Calculated properties

| compound | space group | system | method | remark | result | experiment |
|---|---|---|---|---|---|---|
| RhCd | P213 | - | DFT (PBEsol) | - | volume 16.5 Å³ per atom | - |
| Rb3TlSi2Se6 | P1, no. 1 | - | SG4 | doubtful: it includes the strain energy of another functional's geometry | energy of mixing from Tl2SiSe3 and Rb2SiSe3 in the P-1 structure -4.739 meV/atom | - |
| TaCo3 | Pmmn | - | MACE-MPA-0 (machine-learned potential) | - | volume 12.2 Å³ per atom | TaCo3 (Pm-3m): volume = 12.36 Å³/atom (diffraction) |
| HfZrNiS4 | Cm | -1% biaxial strain in the (001) plane | HISS | - | computed band gap 1.13 eV | - |
| SrCaLi2HfSe5 | Cm, no. 8 | - | MACE-MPA-0+D3(BJ) (machine-learned potential) | - | transverse speed of sound in a polycrystal 2.311 km/s; elastic Debye temperature 270.5 K | - |
| Pt4Sn | I4/m, no. 87 | - | HSE06 hybrid DFT | - | formation energy -0.35 eV per atom | - |
| PdCu7 | Fm-3m, no. 225 | - | HSE06 hybrid DFT | - | lowest optical phonon at the zone centre (negative if imaginary) 100.2 cm⁻¹ | - |
| ordered Mg0.75Hg0.25Se | P-43m, no. 215 | biaxially strained by +0.8% in the (111) plane | r2SCAN0 | - | computed band gap 3.09 eV | - |
| LaFeF6 | Fm-3m, no. 225 | biaxially strained by +1.6% in the (110) plane, cell otherwise fixed | PBEsol+U | - | computed band gap 4.07 eV | - |
| BaIr2Ru | R3m, no. 160 | constrained to the BaIr2Ni lattice | HISS | - | density of states within about 0.2 eV of the Fermi level 0.785 states/eV per atom; mean Fermi velocity 3.763 10⁵ m/s | - |
| WAg2 | Immm, no. 71 | - | rev-vdW-DF2 | - | density of states within about 0.2 eV of the Fermi level 1.228 states/eV per atom; mean Fermi velocity 2.866 10⁵ m/s | - |
| ordered Ga0.75Al0.25P0.75Sb0.25 | Amm2, no. 38 | constrained to the Ga3AlP3As lattice | M08-HX | - | computed band gap 2.97 eV | - |
| LaYSiSe | R3m, no. 160 | - | DFT (PBEsol) | doubtful | resistivity from phonons at 300 K (in the basal plane) 46.27 μΩ cm; resistivity from phonons at 300 K (along c) 70.69 μΩ cm; electron-phonon coupling constant λ 0.168; electrons' mean free path at 300 K 10.17 nm | - |
| Mo8Pd | I4/mmm, no. 139 | - | HSE06 hybrid DFT | - | formation energy 0.14 eV per atom | - |
| WGe | P213, no. 198 | - | SevenNet-l3i5 (machine-learned potential) | without LO-TO splitting | highest zone-center phonon frequency 233 cm⁻¹ | - |
| NiW3B4 | Cm, no. 8 | - | r2SCAN meta-GGA | - | formation energy -0.27 eV per atom | - |
| Ta2Al3Sn | Fmmm | - | r2SCAN-L | doubtful: the cell and its end members may not have kept one structure | energy of mixing from TaSn2 and TaAl2 in the I4/mcm structure -9.659 meV/atom | - |
| ordered MoS1.5Te0.5 | Pm, no. 6 | - | r2SCAN+D3(BJ) | - | hole mass (harmonic mean over directions) 0.960 m_e | - |
| Pd2AgZn | Fm-3m, no. 225 | 8 GPa | BEEF-vdW | - | lowest optical phonon at the zone centre (negative if imaginary) 148.7 cm⁻¹ | - |
| ordered Mg0.5Cd0.5SiSb1.5As0.5 | P1, no. 1 | - | PET-OMAD-S (machine-learned potential) | - | shear modulus (Hill average) 20.72 GPa; Young's modulus (Hill average) 54.67 GPa; highest zone-centre vibration of the computed cell 351.9 cm⁻¹; energy of mixing from MgCdSi2As4 and MgCdSi2Sb4 in the I-4 structure 7.009 meV/atom; Poisson's ratio (Hill average) 0.319; longitudinal speed of sound in a polycrystal 4.083 km/s | - |
| Sr5OSe4 | I4/mmm, no. 139 | 1 GPa | DFT (PBEsol) | without LO-TO splitting | highest zone-center phonon frequency 329 cm⁻¹ | - |
| Cr3Co6InGa2 | Immm, no. 71 | - | DFT (PBEsol) | - | density of states within about 0.4 eV of the Fermi level 1.021 states/eV per atom; spin polarisation near the Fermi level 75.86 %; shear modulus (Hill average) 76.94 GPa; Young's modulus (Hill average) 206.3 GPa; highest zone-centre vibration of the computed cell 275.9 cm⁻¹; largest spin moment on one atom 1.634 μB | - |
| SrCaS2 | R-3m | - | AM05 | - | formation energy -2.29 eV per atom | - |
| Sc3RuAg2 | P4/mmm, no. 123 | - | DFT (PBEsol) | - | computed band gap 0.00 eV | - |
| Cs2PtCl2Br2 | Pmm2, no. 25 | biaxially strained by -3% in the (001) plane | HISS | without LO-TO splitting | highest zone-center phonon frequency 317 cm⁻¹ | - |
| CdAl4As4S | R3m, no. 160 | biaxially strained by +1% in the (10-10) plane, cell otherwise fixed | r2SCAN0 | - | computed band gap 3.07 eV | - |
| Sc2GaAlN4 | P3m1 | - | RPA@r2SCAN | - | formation energy -1.36 eV per atom | - |
| NiTe2 | Pnnm, no. 58 | - | BEEF-vdW | - | computed band gap 0.00 eV | NiTe2 (P-3m1): band gap = 0 eV (a metal, no gap) |
| NaBaSrO6I | R3, no. 146 | - | SCAN+rVV10 | doubtful: it includes the strain energy of another functional's geometry | formation energy -1.95 eV per atom | - |
| TaGaSeCl4 | C2 | -3% uniaxial strain along [100], other dimensions held | r2SCAN+rVV10 | - | lowest optical phonon at the zone centre (negative if imaginary) -25.07 cm⁻¹ | - |
| Pb3Se4 | C2/m, no. 12 | - | AM05 | - | density of states within about 0.2 eV of the Fermi level 0.547 states/eV per atom | - |
| zinc-blende BeS | - | biaxially strained by -1% in the (111) plane | G0W0+BSE | - | refractive index at 589 nm with excitons 2.423 | - |